TiSn3S3Se5 (space group P3m1)
functional: DFT-HSE06
calculated band gap: 0.93 eV

Hf3NbFe8 (space group P3m1)
functional: DFT-PBE
calculated band gap: 0.00 eV

HgFeAl4Se8 (space group F-43m)
functional: r²SCAN+rVV10
calculated band gap: 0.00 eV

In5AlP4As2 (space group Cm)
functional: HSE06@PBE
calculated band gap: 1.35 eV

carobbiite (potassium fluoride), +0.8% biaxial strain in the (001) plane
functional: GW (G0W0@LDA)
calculated band gap: 10.10 eV
experiment: unstrained KF (rock salt, Fm-3m): band gap 10.8 eV (mostly low-temperature values)

BaAl2HfO6 (space group R32), at 12 GPa
functional: GW (G0W0@PBE)
calculated band gap: 4.81 eV

HfTiO4 (hafnium titanate) (space group Pc)
functional: MS2
calculated band gap: 3.15 eV
experiment: HfTiO4 (orthorhombic, Pbcn): optical gap 3.42 eV (nanostructure, nanocrystalline sputtered film, allowed indirect transition, optical transmission)

GeSi3 (space group P2_1/m), at 3 GPa
functional: HSE03
calculated band gap: 0.65 eV

TiVSi4 (space group Amm2), +2.4% biaxial strain in the (010) plane
functional: DFT-r2SCAN
calculated band gap: 0.00 eV

Nb3CN2 (space group C2/m), -2.25% biaxial strain in the (001) plane, other dimensions held
functional: DFT-PBEsol
calculated band gap: 0.00 eV

HfNbTi2O8 (space group Pmmm), -3.6% biaxial strain in the (001) plane, other dimensions held
functional: DFT-r2SCAN
calculated band gap: 0.00 eV

SnBr4 (tetrabromostannane) (space group P2_1/c)
functional: HSE06@PBE
calculated band gap: 3.69 eV

S (elemental sulfur) (space group Pbam), -1% uniaxial strain along [001]
functional: PBE+D3(BJ)
calculated band gap: 0.00 eV
experiment: unstrained S (Fddd): band gap 2.65 eV (direct)

Pt2SiGe (space group Pmc2_1), on the lattice of Ni2SiGe
functional: DFT-PBEsol
calculated band gap: 0.00 eV

Ga5AlN4As2 (space group P3m1), +2.25% shear strain between [0001] and [1-100]
functional: DFT-PBEsol
calculated band gap: 0.00 eV

Cs2AgInF6 (space group Fm-3m), on the lattice of Cs2NaInF6
functional: DFT-PBE
calculated band gap: 2.05 eV

tetragonal lanthanum oxide chloride
functional: DFT-PBEsol
calculated band gap: 4.31 eV

WSTe (space group P3m1)
functional: DFT-HSE06
calculated band gap: 0.00 eV

InGaNAs (space group Cm)
functional: DFT-HSE06
calculated band gap: 0.00 eV

T-lanthanum copper oxide (space group I4/mmm), +3% biaxial strain in the (001) plane, other dimensions held
functional: PBE+D3(BJ)
calculated band gap: 0.00 eV

zinc-blende carborundum
functional: PBE0@PBE
calculated band gap: 2.90 eV
experiment: band gap 2.2 eV (3C, bulk)

hexagonal zinc monosulfide
functional: DFT-PBE
calculated band gap: 2.29 eV
experiment: band gap 3.91 eV (2H, 2 K, gap at Gamma)

LaScO3 (lanthanum scandium oxide) (space group P3m1), on the lattice of LaLuO3
functional: SCAN
calculated band gap: 3.03 eV
experiment: unstrained LaScO3 (Pnma): band gap 6.0 eV (onset of optical conductivity)

SnO (space group Pmn21)
functional: HSE03
calculated band gap: 1.95 eV
experiment: SnO (P4/nmm): band gap 0.7 eV (indirect, optical absorption)

Ga5AlP6 (space group P3m1)
functional: GW (G0W0@PBE)
calculated band gap: 2.13 eV

Pb2ZrTiO6 (lead zirconate titanate 50/50) (space group Amm2)
functional: DFT-HSE06
calculated band gap: 3.66 eV

Zn5SSe2Te2 (space group Imm2), -1.6% uniaxial strain along [100]
functional: DFT (LDA)
calculated band gap: 0.77 eV

PtCo3CuAl3 (space group P4mm)
functional: DFT-PBE
calculated band gap: 0.00 eV

BiSbSTe2, 2D sheet, +0.5% biaxial strain in its plane
functional: DFT-HSE06
remark: doubtful: the k-points may have missed a band edge, or a crossing of bands
calculated band gap: 1.16 eV

Tl2BiSbSe4 (space group C2/m), -2% biaxial strain in the (010) plane
functional: HSEsol
remark: doubtful: the step to a band edge, which was taken from another method's bands, may not hold here
calculated band gap: 0.25 eV

TaSiAs (space group P4/nmm), +0.5% biaxial strain in the (001) plane
functional: DFT-PBEsol
calculated band gap: 0.00 eV

Cu2TlS2 (space group I4/mmm)
functional: DFT (LDA)
calculated band gap: 0.00 eV